Calculated properties

[r²SCAN+U] Ni7O8 (Fm-3m): largest atomic magnetic moment = 1.66 μB, saturation magnetisation μ_0M_s = 0.00 T, min(E_non-FM) − E_FM = -107 meV per magnetic atom
[r2SCAN meta-GGA] GdBaSb (I4/mmm): largest atomic magnetic moment = 7.57 μB, saturation magnetisation μ_0M_s = 0.87 T, abs((N_↑ − N_↓)/(N_↑ + N_↓)) at E_F = 53 %, min(E_non-FM) − E_FM = 11 meV per magnetic atom
[r2SCAN meta-GGA] Ga5Co2La (Immm) (remark: the magnetic order is undecided): largest atomic magnetic moment = 0.32 μB, saturation magnetisation μ_0M_s = 0.00 T, abs((N_↑ − N_↓)/(N_↑ + N_↓)) at E_F = 0.00 %, min(E_non-FM) − E_FM = -1 meV per magnetic atom
[r2SCAN meta-GGA] copper(II) selenite (CuSeO3) (P-1): largest atomic magnetic moment = 0.67 μB, saturation magnetisation μ_0M_s = 0.00 T, min(E_non-FM) − E_FM = -17 meV per magnetic atom [lab value: CuSeO3 (P21/c): ordered moment 0.73 μB (for Cu, the larger of two copper sites' moments, at 1.5 K, by neutron diffraction, on a powder and a single crystal); CuSeO3 (Pnma): saturation moment per atom 0.16 μB (powder, SQUID magnetometry in 1 T)]